NaGaAs (C2/m), +1.12% shear strain between [001] and [010]; r²SCAN; calculated smallest direct gap: 0.756 eV
GeSiO4 (Cmmm, No. 65), under biaxial strain of +2% in the (001) plane; DFT-LDA; calculated smallest direct gap: 2.873 eV
AgBSiO4 (I-4, No. 82); GW (G0W0@PBEsol); calculated smallest direct gap: 5.536 eV
MgZn2In2Se6 (P1, No. 1), under biaxial strain of +1% in the (100) plane; HSE; calculated smallest direct gap: 1.930 eV; energy relative to the unstrained cell: 1.137 meV/atom; mean in-plane stress, positive in tension: 0.669 GPa
Fr3CsPt2H4 (Amm2, No. 38), under biaxial strain of +1.5% in the (100) plane; HSE; calculated smallest direct gap: 2.047 eV
MgAl4As4Se (R3m); HSE; calculated smallest direct gap: 2.446 eV
Ca2Zn4S5Se (P3m1); DFT-LDA; calculated smallest direct gap: 1.264 eV
K5H4F (Immm, No. 71); r2SCANh; calculated smallest direct gap: 4.818 eV
epsilon-indium(II) selenide, uniaxial strain ∥ [0001]: -3%, transverse dimensions constant; HSE06+D3; calculated smallest direct gap: 1.026 eV; vs expt.: unstrained InSe (P-6m2): band gap = 1.31 eV (4 K, near-band-edge photoluminescence peak)
ZnCd4SSe4 (Imm2), +1.5% shear strain between [100] and [010]; GW (G0W0@r2SCAN); calculated smallest direct gap: 1.625 eV
MgZn2O3 (I4/mmm, No. 139), under biaxial strain of +1.6% in the (001) plane; HSE; calculated smallest direct gap: 4.279 eV; vs expt.: MgZn2O3 (alloy, P63mc): band gap = 3.99 eV (film, optical transmission)
CaZrPbO5 (P-1, No. 2); HISS+SOC; calculated smallest direct gap: 3.951 eV